Calculated properties

GaAlP2 [P-4m2], +2% biaxial strain in the (001) plane / DFT (r2SCAN) / mean atomic volume: 20.8 A^3/atom
TiMoSiC [P63mc] / DFT (LDA) (remark: doubtful: it includes the strain energy of another functional's geometry) / formation energy from the elements: -0.65 eV atom⁻¹
Na2O [Fm-3m] / DFT (PBE) / Poisson's ratio νH in the Hill approximation: 0.227 / longitudinal wave speed cL in a polycrystal: 6.043 km/s / vt (polycrystal): 3.594 km/s / Debye temperature (elastic): 484.8 K
BeZnS₂ [P3m1], +1.5% equibiaxial strain in (0001) / PBEsol on HSE06 bands + spin-orbit coupling / isotropic average of the electron mobility at T = 300 K: 69.02 cm²/(V s) / mean electron mobility in the plane of strain at 300 K: 74.80 cm²/(V s) / μe at 300 K (⊥ strained plane): 57.47 cm²/(V s) / one-third of the trace of the hole mobility tensor at 300 K: 45.59 cm²/(V s) / hole mobility at 300 K averaged over directions in the strained plane: 51.14 cm²/(V s) / hole mobility perpendicular to the strained plane at 300 K: 34.48 cm²/(V s)
YAlN₂ [P3m1], under 1.5 GPa pressure / DFT (PBEsol) / relative volume variation: -1.060 %
IrRhAl₂ [P4/mmm] / DFT (PBEsol) / theoretical density: 10.94 g/cm^3 / mean nearest-neighbour (NN) spacing: 2.582 Å / unit cell dimension a: 4.221 Å / lattice constant c: 2.975 Å / avg. NN distance at the Ir site (8 neighbors): 2.582 Å
hcp Zn [P63/mmc] / PBEsol+D3(BJ) / average vF: 14.11 10⁵ m/s / Drude ħω_p (rms average over x, y and z): 9.346 eV / free-carrier plasma energy in the ab plane: 8.165 eV / unscreened plasma frequency along c: 11.35 eV / (ρλ)_avg over directions: 9.002 10⁻¹⁶ Ω m² / ρ0λ within the basal plane: 11.19 10⁻¹⁶ Ω m² [experiment: plasma energy 10 eV, plasma energy 10.01 eV]
TiRuNiAl [P4mm] / DFT (PBEsol) / calculated bandgap energy: 0.00 eV
PtCuAl₂ [P2/m] / DFT (PBE) / B0: 145 GPa
AlBNP [P3m1], uniaxial strain ∥ [112̄0]: -0.5% / PET-OMat-S (machine-learned potential) / E_strained − E_unstrained: 0.327 meV/atom / uniaxial stress σ (positive in tension): -1.711 GPa
W [Im-3m] / rev-vdW-DF2 / mean atomic volume: 15.9 A^3/atom [experiment: volume 15.85 Å³/atom (diffraction)]
B2NP [P3m1], +0.8% uniaxial strain along [1-100] / DFT (PBEsol) / mean atomic volume: 8.7 A^3/atom